Calculated properties

- monoclinic Pb₄Cd₂Te₅Se in C2/m, No. 12, -3% (001) biaxial strain: PBEsol strain-induced change in total energy 10.87 meV/atom, mean in-plane stress (negative in compression) -1.962 GPa
- ZrTiNi2Si2 in P-4m2: N12 mean atomic volume 14.8 Å^3/atom
- TiNi3 in P21/m: PBEsol mean atomic volume 11.3 Å^3/atom [experiment: TiNi3 (P63/mmc): volume = 11.67 Å³/atom (diffraction)]
- monoclinic Cs₂KRbS₆ in Cm, No. 8: PBEsol electron effective mass m* 0.68 mₑ